Simulation summary

BaCaIrAgN (Imma) by MACE-MPA-0 (machine-learned potential) → mean atomic volume 23 Å³ per atom
MgRuIrSn (Imm2) by HISS → mean atomic volume 15 Å³ per atom
ErOF (R-3m) by PBEsol → mean atomic volume 13 Å³ per atom
Hf$_{2}$TaS$_{2}$Se$_{4}$ (P3m1) by r2SCAN+D3(BJ) → mean atomic volume 23 Å³ per atom
LaPtGe$_{2}$Sn (I4mm) by rev-vdW-DF2 → mean atomic volume 23 Å³ per atom
Nb5Mo (Cmmm) by MACE-MPA-0 (machine-learned potential) → mean atomic volume 18 Å³ per atom
PtAuIn2 (P-3m1) by vdW-DF-cx → mean atomic volume 21 Å³ per atom
LaCuSnS3 (P21/m), -1% biaxial strain in the (001) plane by CHGNet 0.3.0 (machine-learned potential) → mean atomic volume 25 Å³ per atom
Mg$_{5}$ZnO$_{6}$ (R32), (0001) in-plane biaxial strain of +0.5% by OFR2 → mean atomic volume 11 Å³ per atom
BeCdHgS$_{3}$ (Cm) by PET-OMAD-S (machine-learned potential) → mean atomic volume 21 Å³ per atom
La$_{7}$In (Fm$\bar{3}$m) by PBEsol → mean atomic volume 32 Å³ per atom
Mg$_{2}$GeO$_{4}$ (Fddd) by PBEsol → mean atomic volume 11 Å³ per atom [experimental value: Mg2GeO4 (Fd-3m): volume 10.01 Å³/atom (diffraction)]
Sc$_{2}$ZrN$_{2}$ (Immm) by r²SCAN → mean atomic volume 14 Å³ per atom
L10 NiFe (P4/mmm), (110) in-plane biaxial strain of +1% by HSE03 → mean atomic volume 12 Å³ per atom [experimental value: unstrained NiFe (P4/mmm): volume 11.49 Å³/atom (diffraction)]
Ca$_{2}$AuO$_{2}$Br (R$\bar{3}$m) by r²SCAN → mean atomic volume 20 Å³ per atom
cubic Zr$_{3}$N$_{4}$, (001) in-plane biaxial strain of +1% by r²SCAN → mean atomic volume 11 Å³ per atom [experimental value: unstrained Zr3N4 (I-43d): volume 10.94 Å³/atom (diffraction)]